DFT results

With DFT (r2SCAN), we obtain for trigonal Nb2W3Ta4 (space group P-3m1, trigonal) a volume of 17.2 Å³ per atom.
With DFT (r2SCAN), we obtain for monoclinic Sn5SiO12 (space group Cm, monoclinic) a density of 4.707 g/cm³, a mean distance to the nearest neighbour of 1.861 Å, a lattice constant a of 13.57 Å, a lattice constant b of 10.87 Å, a lattice constant c of 4.065 Å and a β of the conventional cell of 106.7 °.
Calculations on tetragonal Ti2CoAl8 (space group P4/mmm, tetragonal) (lattice fixed to that of Zr2CoAl8) with DFT (r2SCAN) yield a density of states within about 0.4 eV of the Fermi level of 0.464 states/eV per atom.
With DFT-LDA, we obtain for orthorhombic Ca2PtP (space group Amm2, orthorhombic) a volume of 21.7 Å³ per atom.
Calculations on orthorhombic CaZn4Se4Te (space group Imm2, orthorhombic) with DFT (r2SCAN) yield a longest distance from Ca to its first shell of neighbours of 2.800 Å.
With LAK, we obtain for tetragonal Li4NI (space group P4/nmm, tetragonal) (remark: doubtful: it includes the strain energy of another functional's geometry) a formation energy of -0.53 eV per atom.
With optB88-vdW, we obtain for Li2TlRhO4 (space group P2/m) a volume of 11.0 Å³ per atom.
Calculations on tetragonal Ba2Li2CoO2Se2 (space group I4/mmm, tetragonal) with hybrid DFT (HSE06) yield a largest spin moment on one atom of 2.451 μB.
Calculations on orthorhombic ordered Sn0.5Ge0.2Si0.3 (space group Imm2, orthorhombic) with MACE-MPA-0 (machine-learned potential) yield a formation energy of 0.10 eV per atom.
With BLYP, we obtain for orthorhombic WRuAl2 (space group Cmcm, orthorhombic) a density of states within about 0.2 eV of the Fermi level of 0.800 states/eV per atom.
Calculations on tetragonal CaRhNiGa2 (space group I-4m2, tetragonal) with DFT (r2SCAN) yield a formation energy of -0.61 eV per atom.
Calculations on rhombohedral EuOH (space group R-3m, rhombohedral) with PBEsol+U yield a magnetic moment of 2.00 μB per atom.
Calculations on monoclinic GaAl2N2Sb (space group Cm, monoclinic) with DFT (r2SCAN) yield a volume of 14.8 Å³ per atom.
With hybrid DFT (HSE06), we obtain for tetragonal Ca3In2Al (space group P4/mmm, tetragonal) a density of states within about 0.2 eV of the Fermi level of 0.353 states/eV per atom.
With PET-OMAD-S (machine-learned potential), we obtain for rhombohedral Ba2AsCl (space group R-3m, rhombohedral) a volume of 35.4 Å³ per atom.
Calculations on orthorhombic ScPb2TaO6 (space group Amm2, orthorhombic) with DFT (PBEsol) yield a transverse speed of sound in a polycrystal of 2.438 km/s and an elastic Debye temperature of 339.8 K.
Calculations on trigonal LiPd2Cu9 (space group P-3m1, trigonal) with DFT (PBEsol) yield a density of 9.128 g/cm³, a mean distance to the nearest neighbour of 2.555 Å, a lattice constant a of 5.137 Å, a lattice constant c of 6.303 Å, a mean distance from Pd to its 12 nearest neighbours of 2.573 Å and a mean distance from Li to its 12 nearest neighbours of 2.564 Å.
Calculations on hexagonal SrRh3Ga2 (space group P6/mmm, hexagonal) with PET-OMat-S (machine-learned potential) (remark: without LO-TO splitting) yield a highest zone-center phonon of 263 cm⁻¹.
Calculations on tetragonal ordered Sn0.5Ge0.25Si0.25 (space group P-4m2, tetragonal) (under 2 GPa pressure) with hybrid DFT (HSE06) yield a calculated smallest direct gap of 0.831 eV.
With DFT (PBEsol), we obtain for rhombohedral BaSnS3 (space group R-3c, rhombohedral) a lowest optical phonon at the zone centre (negative if imaginary) of -36.47 cm⁻¹.
Calculations on Cs2SiS3 (space group C2/m) with DFT (r2SCAN) yield a volume of 33.8 Å³ per atom.
With DFT (r2SCAN), we obtain for monoclinic ordered Mg0.4Cd0.6Se0.2S0.8 (space group Cm, monoclinic) a volume of 24.9 Å³ per atom.
With DFT-LDA, we obtain for zinc-blende ZnS (space group F-43m, cubic) a volume of 18.5 Å³ per atom. Measurements on ZnS (F-43m) find a volume of 19.78 Å³/atom (diffraction).
Calculations on monoclinic BaCaLaNbO6 (space group Cm, monoclinic) with r2SCAN+D3(BJ)-ATM yield a mean electronic relative permittivity of 4.432 and a long-wavelength refractive index (mean over directions) of 2.105.